* In2AsSb (R3m), (11-20) surface, 4.5 Å film: PBE+D3(BJ) E$_{vac}$ − E$_{CBM}$ 3.5 eV
* Pb$_2$CGe (R3m): SevenNet-l3i5 (machine-learned potential) polycrystalline shear modulus in the Voigt-Reuss-Hill approximation 10.30 GPa, Young's modulus E in the Hill approximation 28.53 GPa, elastic stiffness constant C$_{11}$ 58.54 GPa, elastic stiffness constant C$_{12}$ 32.29 GPa, elastic stiffness constant C$_{13}$ 34.23 GPa, elastic stiffness constant C$_{33}$ 55.68 GPa
* manganese(II) oxide (MnO) (R$\bar{3}$m), nitrogen incorporated on the oxygen sublattice (N$_{\mathrm{O}}$), on 1 of 14 sublattice sites: PW91 (remark: doubtful: it includes the strain energy of another functional's geometry) ΔE$_{sub}$ 2.8 eV
* Ba2NbTiO6 (P4/mmm), Ta substituting for Ti, 1 in 4: PBEsol unit cell dimension a 4.040 angstrom, c 8.069 angstrom, average bond length at the dopant site (6 nearest neighbors) 2.010 angstrom, lattice volume change on a per-atom basis 0.980 %
* zinc-blende gallium phosphide (F$\bar{4}$3m): PBE unit cell dimension a 5.505 angstrom [experiment: a = 5.451 Å (powder X-ray diffraction)]
* Ga$_2$NAs (R3m), neutral interstitial hydrogen (H$_{\mathrm{i}}$), cell size N$_{atoms}$ = 28: PBE electronic density of states near the Fermi level (within about 0.4 eV) 0.174 states/eV per atom
* Zr$_3$HfSSe$_7$ (P3m1), neutral hafnium antisite on the zirconium site (Hf$_{\mathrm{Zr}}$) (site 1 of 3), 36-atom simulation cell, with respect to the elemental phases: r²SCAN+rVV10 (remark: doubtful: it includes the strain energy of another functional's geometry) formation enthalpy 0.0 eV
* rock-salt lithium fluoride (001) surface, d$_{slab}$ = 4.0 Å: PBEsol IP 7.7 eV [experiment: LiF (Fm-3m): ionisation energy = 12.3 eV (approximate; called work function, vacuum level to valence band top)]
* OsBe$_3$Mn$_4$Ti$_8$ (Pm$\bar{3}$m): PET-OMat-S (machine-learned potential) E$_f$ -0.3 eV atom⁻¹
* indium gallium aluminum phosphide In2GaAlP4 (Cm, no. 8), (010) facet, 4.0-Å-thick slab: HSE06@PBE calculated band-gap energy 2.7 eV [experiment: bulk Al0.25Ga0.25In0.5P (alloy, F-43m): band gap = 2.25 eV (disordered alloy, at direct-indirect crossover composition)]
* TiLaLiO$_4$ (100) surface (P4/nmm), d$_{slab}$ = 9.4 Å: r2SCAN IP 5.2 eV
* dicopper antimonide (Cu$_2$Sb), thin film exposing the (100) face, roughly 8 Å in thickness, outermost Cu sites occupied by Mn: LDA magnetic moment per atom 1.2 μB per atom
* zinc-blende AlP (F-43m), (110) surface, 3.9 Å film: HSE06 E$_{vac}$ − E$_{CBM}$ 3.5 eV
* AlB$_5$N$_6$ (Cm), carbon incorporated on the nitrogen sublattice (C$_{\mathrm{N}}$) (site 2 of 6), on 1 of 18 sublattice sites: r²SCAN+rVV10 (remark: doubtful) calculated widest band gap in the vicinity of the Fermi level 1.037 eV
* SrRuO3 (Pnma), (001) surface, 5.5 Å film: PBE+rVV10L electron work function 4.3 eV [experiment: SrRuO3 (Pnma): work function = 5.3 eV]
* Cr3TaCN3 (P3m1), B substituting for C, 1 in 4: PBEsol ΔE$_{sub}$ 0.5 eV